Simulation summary

Compound & Symmetry & Case & Functional & Remark & Result & measured \\
\hline
GeSb2S4 & R3m & - & HSEsol & - & calculated minimum direct band gap 0.350 eV & - \\
rhombohedral Ta$_4$Mo$_2$RuCo & R-3m & (0001)-plane biaxial strain: -2% & DFT (PBEsol) & - & electronic density of states near the Fermi level (within about 0.2 eV) 0.500 states/eV per atom; spin polarization P close to the Fermi level 44.24 %; largest local spin magnetic moment μ$_{spin}$ 0.984 μB; strain energy per atom 16.25 meV/atom; mean in-plane normal stress in the tension-positive convention -8.330 GPa & - \\
zinc blende cadmium selenide & - & - & SCAN & - & total energy per atom referenced to the wurtzite (B4) structure -0.38 meV/atom & - \\
SiGe & Cm & at 1.5 GPa & GFN1-xTB (tight binding) & - & calculated E$_{gap}$ 0.3 eV & Si0.5Ge0.5 (alloy, amorphous): optical gap 1.45 eV (film, hydrogenated a-Si,Ge:H, about 50 at.% Ge, glow discharge, Tauc plot) \\
rhombohedral manganese(II) sulfide (MnS) & R-3m & - & DFT (PBEsol) & - & V/N 16 Å³/atom & MnS (F-43m): volume 21.95 Å³/atom (diffraction) \\
rhombohedral GeSb$_2$Se$_4$ & R-3m & - & LAK & - & formation energy from the elements 0.1 eV per atom & - \\
CoNi2B3 & Amm2 & - & DFT (PBE) & - & lattice constant a 8.964 Å; b 2.931 Å; c-axis length 7.296 Å; ρ 7.234 g cm⁻³; mean nearest-neighbor separation 1.942 Å; shortest bond length from Co to its first coordination sphere 2.103 Å & - \\
GeSiO4 & I-4m2 & on the lattice of ZrSiO4 & DFT (r2SCAN) & - & average electron effective mass 0.26 m_0 & - \\
tetragonal Ag$_6$InSn & P4/mmm & ε_[001] = -2%, uniaxial & DFT (PBEsol) & - & V/N 18 Å³/atom & - \\
Sc2GaAlO6 & Cm & -1.5% uniaxial strain along [100] & DFT (PBEsol) & - & average electron effective mass 0.50 m_0 & - \\
orthorhombic Fe$_3$Ag$_3$Ga$_2$ & Pmmm & - & DFT (PBE) & - & electronic density of states near the Fermi level (within about 0.2 eV) 0.729 states/eV per atom; spin polarization P close to the Fermi level -44.61 %; largest local spin magnetic moment μ$_{spin}$ 2.601 μB & - \\
tetragonal BiAlO$_3$ & I4/mcm & same cell size and shape as InAlO$_3$ & DFT (PBE) & - & calculated minimum direct band gap 2.018 eV & - \\
tetragonal NiFe & P4/nmm & +2% (110) biaxial strain, out-of-plane dimension fixed & DFT (PBE) & - & magnetic moment per atom 1.6 μB per atom & unstrained Fe0.5Ni0.5 (alloy, Fm-3m): saturation moment per atom 1.65 μB (magnetisation) \\
cubic lithium fluoride (LiF) & Fm-3m & - & DFT-LDA & doubtful & m$_h$* (harmonic average over directions) 2.245 m_0 & - \\
orthorhombic tantala (Ta$_2$O$_5$) & Pmmn & +3% (100) biaxial strain, out-of-plane dimension fixed & DFT (PBEsol) & - & m$_h$* (harmonic average over directions) 2.609 m_0; strain energy per atom 33.04 meV/atom; mean in-plane normal stress in the tension-positive convention 11.71 GPa & - \\
orthorhombic RbMgCoF$_6$ & Imma & - & DFT (r2SCAN) & - & magnetic moment per atom 0.0 μB per atom & - \\
orthorhombic Hf$_3$Ti$_4$N$_7$ & Immm & - & PET-OMat-S (machine-learned potential) & without LO-TO splitting & ω$_{max}$(Γ) 568 cm-1 & - \\
rhombohedral Ga$_2$Se$_2$Te & R3m & - & PBE+D3(BJ) & - & V/N 23 Å³/atom & Ga2Se2Te (I41md): volume 28.26 Å³/atom (diffraction) \\
PdPt2Ni9 & Cmmm & - & PET-OMat-S (machine-learned potential) & - & lowest zone-center optical phonon frequency (negative if imaginary) 80.64 cm-1 & - \\
tetragonal Cu$_4$CdZnSn$_2$S$_8$ & P-42m & +1% (001) biaxial strain, out-of-plane dimension fixed & hybrid DFT (HSE06) & - & calculated minimum direct band gap 1.061 eV & - \\
monoclinic MgCd$_2$ZnS$_4$ & Cm & - & vdW-DF-C09 & - & m$_h$* (harmonic average over directions) 0.413 m_0 & - \\
hexagonal K$_2$HgZnAs$_2$ & P-6m2 & - & PET-OMat-S (machine-learned potential) & - & G$_H$ 16.84 GPa; E$_{VRH}$ 41.98 GPa; C$_{11}$ 77.64 GPa; C$_{12}$ 31.40 GPa; C$_{13}$ 7.06 GPa; C$_{33}$ 33.60 GPa & - \\
monoclinic TaVSe$_5$ & Pm & under 6 GPa pressure & PBE+D3(BJ) & - & V/N 20 Å³/atom & - \\
tetragonal KSn$_2$Cl$_5$ & I4/mcm & under 4 GPa pressure & DFT-LDA & - & average electron effective mass 0.39 m_0 & - \\